orthorhombic ZrCuKS3 [Cmcm]; r2SCAN meta-GGA; theoretical band gap 0.85 eV; vs experimental value: band gap 1.4 eV (powder, diffuse reflectance)